hybrid DFT (HSE06) predicts that Be₂Li₃NaS₄ in Cm (at 8 gigapascals) has a computed band gap Eg of 5.15 eV.
DFT (r2SCAN) gives Mn4Pd4Ge in I4/mmm (remark: not the ground state) a computed band gap Eg of 0.00 eV.
PET-OMAD-S (machine-learned potential) gives InZnAg in F4̄3m (remark: without LO-TO splitting) a highest optical phonon frequency at Γ of 154 cm⁻¹.
hybrid DFT (HSE06) gives KC₂O₂ in C2/m a computed band gap Eg of 4.17 eV.
DFT (r2SCAN) gives Al₅P₃As₂ in R3m (biaxially strained by -1.2% in the (0001) plane) a computed minimum direct band gap of 2.668 eV.
PET-OMAD-S (machine-learned potential) predicts that BAl6Sb6As in R3m has a G_Hill of 29.18 GPa, an isotropic Young's modulus in the Voigt–Reuss–Hill (VRH) scheme of 74.33 GPa, an elastic stiffness coefficient c11 of 94.40 GPa, an elastic stiffness coefficient c12 of 32.50 GPa, an elastic stiffness coefficient c13 of 31.82 GPa and an elastic stiffness coefficient c33 of 113.6 GPa.
hybrid DFT (HSE06) predicts that Zn₃Au₂Sc₃ in P6̄2m has a computed band gap Eg of 0.00 eV.
HLE17 gives MgCdSeS in Pmm2 a computed band gap Eg of 1.57 eV.
PET-OMAD-S (machine-learned potential) predicts that A15 IrMo₃ has a formation enthalpy of -0.10 eV atom⁻¹.
GLLB-SC gives Ir₃CoSb₄Te₄ in R3 (biaxially strained by -2.4% in the (0001) plane) a computed band gap Eg of 0.65 eV.
DFT-PBEsol gives Cd₃Mg₂S₄Te in R3m a CBM effective mass of 0.15 m_0.
hybrid DFT (HSE06) gives SrSn5 in P6/mmm (on the lattice of SrIn5) a computed band gap Eg of 0.00 eV.
In experiments on AuScSi (P-6m2), the volume is 17.42 Å³/atom (diffraction). DFT (r2SCAN) gives AuScSi in F4̄3m an average volume per atom of 19.5 Å³/atom.
DFT (r2SCAN) gives InAg₂Hf in F4̄3m a N(E) within ~0.2 eV of EF of 0.468 states/eV per atom, a Fermi-surface average of vF of 5.158 10⁵ m/s, a direction-averaged Drude plasma frequency of 4.682 eV and a ρ0λ averaged over transport directions of 13.79 10⁻¹⁶ Ω m².
r2SCAN+rVV10 predicts that Cu3Sb in I4/mmm (on the lattice of Ni3Sb) has a N(E) within ~0.2 eV of EF of 0.337 states/eV per atom and a Fermi-surface average of vF of 8.543 10⁵ m/s.
r2SCAN+D4 gives Li₆PO₅F in F4̄3m a CBM effective mass of 0.65 m_0.